Simulation summary

formula, symmetry, case, measured, functional, remark, work function [eV]
Cd2SSe, P4/mmm, "(110) facet, 13.8 Å film", -, GGA-PBEsol, -, 5.09
Cr-Fe-Co-Zn compound CrFeCoZn, F-43m, "(110) facet, 8.2 Å film", -, GGA-PBEsol, doubtful, 4.71
niggliite (PtSn), -, "(10-10) facet, 3.6 Å film", -, GGA-PBEsol, -, 4.48
Fe (elemental iron), Im-3m, "(111) facet, 12.7 Å film", work function = 4.81 eV ((111) face), WC, -, 4.29
In (indium metal), -, "slab model of the (110) surface, about 10 Å thick, with Li for the outermost In", -, GGA-PBEsol, -, 3.29
zirconium titanium silicide ZrTiSi2, Pmc2_1, "(010) facet, 5.2 Å film", -, GGA-PBE, -, 3.92
Au-Ga compound AuGa, Pnma, "(010) facet, 5.6 Å film", -, RPBE, -, 4.11
Nb4CN2, I-4m2, "(100) facet, 8.8 Å film", -, GGA-PBE, -, 3.02
Fe-Sn compound Fe3Sn, P6_3/mmc, "(0001) facet, 4.3 Å film", -, GGA-PBEsol, -, 4.60
NbNi3, Pmmn, "(100) surface, 6.4 Å film", -, LDA, -, 4.78
NiAs-type manganese(II) telluride, -, "(10-10) facet, 14.6 Å film", "MnTe (P63/mmc): work function = 5.14 eV (film, UPS)", LDA, not the ground state, 4.88
WAs2 (tungsten diarsenide), C2/m, "(110) facet, 9.3 Å film", -, GGA-PBE, -, 4.76
tungsten ruthenium oxide WRuO4, -, "slab model of the (010) surface, about 14 Å thick ({110} on the underlying tetragonal axes), with Se for the outermost O", -, GGA-PBE, -, 4.67
L10 NiCu, P4/mmm, "(110) surface, 10.6 Å film", -, r²SCAN, -, 4.84
SbVSe4, P2/m, "2D form, 1 layer", -, LDA, doubtful, 5.36
InGaN2, R-3m, "(11-20) surface, 7.8 Å film", -, GGA-PBEsol, -, 4.51
SnSSe, -, "substitutional Cl on the S site (ClS) in a sheet, 14.3% Cl", -, PBE+D3, "doubtful: the k-mesh, or the interpolation on it, may be too coarse", 5.26
cerium iron silicide CeFeSi, -, "slab model of the (100) surface, about 8 Å thick (on the ordered crystal's own axes), with Al for the outermost Si", -, GGA-PBEsol, -, 3.55
Ti2AlC MAX phase, P6_3/mmc, "(10-10) facet, 10.6 Å film", -, GGA-PBE, -, 3.72
Cu-Sn compound Cu3Sn, P6_3/mmc, "(0001) facet, 6.4 Å film", -, GGA-PBEsol, -, 4.64
Ag (elemental silver), -, "(111) facet, 7.2 Å film", "work function = 4.6 eV (fcc, (111) face, 300 K, UPS secondary electron cutoff)", GGA-PBE, -, 4.49
Ti-W-Ni compound TiWNi4, C2/m, "(100) facet, 7.8 Å film", -, GGA-PBE, -, 4.83
quaternary Heusler RuFeCoSi, -, "(110) facet, 4.0 Å film", -, LDA, -, 5.06
NbC, F-43m, "(110) surface, 6.8 Å film", NbC (Fm-3m): work function = 3.8 eV, rev-vdW-DF2, -, 4.25